First-principles data

At the PBEsol level, nickel monosilicide (Pmmn, no. 59) shows a unit-cell edge length a of 2.966 Å, a lattice constant b of 3.253 Å, a length of lattice vector c of 4.686 Å, a calculated density of 6.374 g cm⁻³, a mean NN distance of 2.340 Å and a smallest first-neighbour distance of nickel of 2.340 Å. In the lab, it shows a = 3.021 Å (synchrotron powder XRD, on the paper's own axes). In the lab, NiSi (B31 (MnP type), Pnma) shows a density of 5.86 g/cm³.
At the LDA level, PbRb2ClF6 (Fm-3m, no. 225) shows an atomic volume of 20 Å^3/atom.
At the MACE-MPA-0 (machine-learned potential) level, ordered InTe0.25Se0.25S0.5 (Pm, no. 6) (-2.25% biaxial strain in the (001) plane) (remark: doubtful: it relaxed to a cell whose proportions differ from the given one's by over 8%) shows an atomic volume of 28 Å^3/atom.
According to HSE06@PBE, TeMoO6 (P4mm, no. 99) has a calculated E_gap of 1.9 eV.